Calculated properties

formula, symmetry, expt., method, net magnetic moment μ [μB per atom]
Zr4NbAl3, I4/mcm, -, r2SCAN, 0.00
C15 EuPt2, -, "net moment = 2.33 μB/atom (by magnetisation measurements, on a single crystal)", r2SCAN, 2.34
ZnIrAsO6, P-31c, -, r2SCAN, 0.00
K2ReBrCl6, P1, -, r2SCAN+rVV10, 0.00
ScMg3, Pm-3m, -, r2SCAN, 0.00
Ta2Mn2Ir2GaAl, P-4m2, -, r2SCAN, 0.00
Co7Ni, Fm-3m, -, r2SCAN, 1.72
A15 Ta3Au, Pm-3n, -, r2SCAN, 0.11